[PBEsol] Pb5SeTe4 [C2/m, No. 12]: computed band gap = 0.54 eV
[LDA] beta-TeO3, +1.6% uniaxial strain along [0001]: computed band gap = 1.29 eV; vs measured: unstrained TeO3 (R-3c): band gap = 3.1 eV (reanalysis of a published diffuse reflectance spectrum)
[r²SCAN+rVV10] Au2Br3Cl [Pm, No. 6], at 8 GPa: density of states within about 0.2 eV of the Fermi level = 0.473 states/eV per atom
[PET-OMAD-S (machine-learned potential)] YCu4In [F-43m, No. 216]: formation energy = -0.30 eV per atom
[vdW-DF3-opt2] BeZn3SeTe2S [Pmm2, No. 25]: formation energy = -0.56 eV per atom
[PBEsol] Sc3In3Sn2GeAl3 [P-1, No. 2]: formation energy = -0.36 eV per atom
[PET-MAD-S 1.6 (machine-learned potential)] Cs2SrSn2SeS3 [Cm, No. 8]: bulk modulus = 21 GPa
[PBEsol] TiIrRhIn [I-4m2, No. 119], +0.5% biaxial strain in the (001) plane (remark: without LO-TO splitting): highest zone-center phonon = 237 cm⁻¹